{"formula": "BeHg4Se5", "sg": "I-4", "case": "+1% biaxial strain parallel to (001)", "xc": "PBEsol", "remark": "without LO-TO splitting", "highest zone-center phonon [cm⁻¹]": 444}
{"formula": "InSe", "sg": "C2/m", "xc": "rVV10", "remark": "doubtful: it relaxed to a cell whose proportions differ from the given one's by over 8%; without LO-TO splitting", "highest zone-center phonon [cm⁻¹]": 201, "observed": "InSe (gamma (layered), R3m): highest zone-centre phonon 227 cm⁻¹ (Raman)"}
{"formula": "CaYPt2", "sg": "P4/mmm", "case": "-0.75% uniaxial strain along [001]", "xc": "PBEsol", "remark": "without LO-TO splitting", "highest zone-center phonon [cm⁻¹]": 241}
{"formula": "O2P2S3Sr2", "sg": "C2/m", "xc": "PBEsol", "remark": "without LO-TO splitting", "highest zone-center phonon [cm⁻¹]": 894}
{"formula": "MgSc2Al", "sg": "Fm-3m", "xc": "SG4", "remark": "without LO-TO splitting", "highest zone-center phonon [cm⁻¹]": 285}
{"formula": "Ni2S", "sg": "Cmcm", "xc": "rVV10", "remark": "without LO-TO splitting", "highest zone-center phonon [cm⁻¹]": 343}
{"formula": "BaN2Sn", "sg": "I-42d", "xc": "r2SCAN", "remark": "without LO-TO splitting", "highest zone-center phonon [cm⁻¹]": 679}
{"formula": "AlCeGaZn2", "sg": "Imm2", "xc": "PBEsol", "remark": "without LO-TO splitting", "highest zone-center phonon [cm⁻¹]": 285}
{"formula": "CGeSi8", "sg": "R3m", "case": "at p = 4 GPa", "xc": "PBEsol", "remark": "without LO-TO splitting", "highest zone-center phonon [cm⁻¹]": 738}
{"formula": "CsH2I", "sg": "Pmmn", "case": "+2.4% biaxial strain parallel to (001)", "xc": "r2SCAN", "remark": "without LO-TO splitting", "highest zone-center phonon [cm⁻¹]": 4341}
{"formula": "BaCaIn2Al2Te8", "sg": "P422", "case": "-3% biaxial strain in the (001) plane, other dimensions held", "xc": "r2SCAN", "remark": "without LO-TO splitting", "highest zone-center phonon [cm⁻¹]": 326}
{"formula": "half-Heusler CuMgBi", "sg": "F-43m", "case": "at 3 GPa", "xc": "r2SCAN", "remark": "without LO-TO splitting", "highest zone-center phonon [cm⁻¹]": 208}
{"formula": "CsIrS2", "sg": "R-3m", "xc": "r2SCAN", "remark": "without LO-TO splitting", "highest zone-center phonon [cm⁻¹]": 341}
{"formula": "AlO6RuSr2", "sg": "Fm-3m", "case": "+1.5% biaxial strain parallel to (001)", "xc": "HSE06", "remark": "not the ground state; without LO-TO splitting", "highest zone-center phonon [cm⁻¹]": 825}
{"formula": "InPtRu2", "sg": "I4/mmm", "xc": "PBEsol", "remark": "without LO-TO splitting", "highest zone-center phonon [cm⁻¹]": 238}
{"formula": "CGe2Pb2Sn", "sg": "I-4m2", "case": "+5.4% [001]/[110] shear strain", "xc": "HSE06", "remark": "without LO-TO splitting", "highest zone-center phonon [cm⁻¹]": 434}
{"formula": "Al2MoZn", "sg": "I-4m2", "xc": "WC", "remark": "without LO-TO splitting", "highest zone-center phonon [cm⁻¹]": 366}
{"formula": "CNNb2Ta2", "sg": "P3m1", "case": "-2% biaxial strain parallel to (0001)", "xc": "PBEsol", "remark": "without LO-TO splitting", "highest zone-center phonon [cm⁻¹]": 674}
{"formula": "PtS2Cl6", "sg": "P-1", "case": "at 4 GPa", "xc": "HSE06+D3(BJ)", "remark": "without LO-TO splitting", "highest zone-center phonon [cm⁻¹]": 534}
{"formula": "Si2Ta3Ti", "sg": "Fmm2", "case": "+1.5% biaxial strain parallel to (001)", "xc": "r2SCAN", "remark": "without LO-TO splitting", "highest zone-center phonon [cm⁻¹]": 417}
{"formula": "AlAs3N4", "sg": "R3m", "xc": "r2SCAN", "remark": "without LO-TO splitting", "highest zone-center phonon [cm⁻¹]": 972}
{"formula": "Ag2CdO4Pb", "sg": "I-42m", "xc": "PBEsol", "remark": "without LO-TO splitting", "highest zone-center phonon [cm⁻¹]": 481}
{"formula": "Au4BaSb4Sr3", "sg": "C2/m", "xc": "PBEsol", "remark": "without LO-TO splitting", "highest zone-center phonon [cm⁻¹]": 167}
{"formula": "Au2CdSnTe4", "sg": "I-42m", "xc": "PBEsol", "remark": "without LO-TO splitting", "highest zone-center phonon [cm⁻¹]": 170}
{"formula": "yuanjiangite (AuSn)", "case": "-2.4% biaxial strain parallel to (0001)", "xc": "PET-OMat-S (machine-learned potential)", "remark": "without LO-TO splitting", "highest zone-center phonon [cm⁻¹]": 139}
{"formula": "Ca2O10SiSnTi2", "sg": "C2", "case": "+2.25% biaxial strain parallel to (010)", "xc": "r2SCAN", "remark": "without LO-TO splitting", "highest zone-center phonon [cm⁻¹]": 916}
{"formula": "Br4InNa2Tl", "sg": "P2/m", "case": "-3% strain applied along the [100] axis", "xc": "PBEsol", "remark": "without LO-TO splitting", "highest zone-center phonon [cm⁻¹]": 155}
{"formula": "Mg2O8Zr3", "sg": "C2/m", "xc": "PBEsol", "remark": "without LO-TO splitting", "highest zone-center phonon [cm⁻¹]": 656}
{"formula": "CaF6Ti", "sg": "R-3", "xc": "r2SCAN", "remark": "without LO-TO splitting", "highest zone-center phonon [cm⁻¹]": 654}
{"formula": "Al2CuTi3", "sg": "P3m1", "xc": "PET-OMat-S (machine-learned potential)", "remark": "without LO-TO splitting", "highest zone-center phonon [cm⁻¹]": 326}
{"formula": "Al4As3Ga2N3", "sg": "Cm", "case": "ε = +1.6% along [100], all other strain components zero", "xc": "PBEsol", "remark": "without LO-TO splitting", "highest zone-center phonon [cm⁻¹]": 662}
{"formula": "Cd2SSe", "sg": "P63mc", "xc": "PBEsol", "remark": "without LO-TO splitting", "highest zone-center phonon [cm⁻¹]": 286}